Computed values

compound, symmetry, theory, result, measured
SrAl2UO6, "Pmn21, no. 31", DFT (r2SCAN), calculated smallest valence-to-conduction band separation at the same k-point 0.96 eV, -
NaSbS2, "C2/m, no. 12", hybrid DFT (HSE06), calculated smallest valence-to-conduction band separation at the same k-point 0.89 eV, "NaSbS2 (alloy, Fm-3m): smallest direct gap 2.0 eV (film, optical absorption)"
FeO, "Ama2, no. 40", r²SCAN+U, calculated smallest valence-to-conduction band separation at the same k-point 0.83 eV, -
RbAuCl3, "I4/mmm, no. 139", hybrid DFT (HSE06), calculated smallest valence-to-conduction band separation at the same k-point 0.76 eV; calculated band gap including spin-orbit coupling 0.70 eV, -
AgTaS3, "C2/m, no. 12", DFT (r2SCAN), calculated smallest valence-to-conduction band separation at the same k-point 0.59 eV, -
Al3AsO6, P-3, r²SCAN+rVV10, calculated smallest valence-to-conduction band separation at the same k-point 4.99 eV, -
Ti2SiO6, "I4/mmm, no. 139", DFT (PBE), calculated smallest valence-to-conduction band separation at the same k-point 0.77 eV, -
ferroelectric SnPS3, -, hybrid DFT (HSE06), calculated smallest valence-to-conduction band separation at the same k-point 2.90 eV, -
orthorhombic CsPbCl3, "Pnma, no. 62", hybrid DFT (HSE06), calculated smallest valence-to-conduction band separation at the same k-point 3.13 eV, -
Cs2BiAuBr6, Fm-3m, hybrid DFT (HSE06), calculated smallest valence-to-conduction band separation at the same k-point 2.24 eV, -
cubic CsClO4, "F-43m, no. 216", DFT (PBE), calculated smallest valence-to-conduction band separation at the same k-point 5.33 eV, -
SiAs2O5, "I-4, no. 82", DFT (r2SCAN), calculated smallest valence-to-conduction band separation at the same k-point 5.26 eV, -
NaLaS2, "R3m, no. 160", hybrid DFT (HSE06), calculated smallest valence-to-conduction band separation at the same k-point 3.58 eV, -
Na2S3, Cmcm, r²SCAN+rVV10, calculated smallest valence-to-conduction band separation at the same k-point 1.84 eV, -
VSbO5, "C2/c, no. 15", hybrid DFT (HSE06), calculated smallest valence-to-conduction band separation at the same k-point 3.49 eV, -
TlBSe3, Cc, DFT (r2SCAN), calculated smallest valence-to-conduction band separation at the same k-point 1.67 eV, -
K2Ti6O12S, "C2/m, no. 12", r²SCAN+rVV10, calculated smallest valence-to-conduction band separation at the same k-point 2.38 eV, -
Na2Ba2OTe2, "P4/nmm, no. 129", hybrid DFT (HSE06), calculated smallest valence-to-conduction band separation at the same k-point 2.75 eV, -
Ba2FeRuO6, "I4/mmm, no. 139", r²SCAN+U, calculated smallest valence-to-conduction band separation at the same k-point 0.99 eV, -
PHSF2, "P21/c, no. 14", r²SCAN+D4, calculated smallest valence-to-conduction band separation at the same k-point 4.94 eV, -
BaOsH8, "I-4m2, no. 119", DFT (r2SCAN), calculated smallest valence-to-conduction band separation at the same k-point 3.91 eV, -
LaMn6O12, "R-3, no. 148", r²SCAN+U, calculated smallest valence-to-conduction band separation at the same k-point 0.32 eV, -
K2Se3, "Pnma, no. 62", DFT (r2SCAN), calculated smallest valence-to-conduction band separation at the same k-point 1.08 eV, -
double perovskite Cs2KBiF6, -, DFT (PBE), calculated smallest valence-to-conduction band separation at the same k-point 5.04 eV, -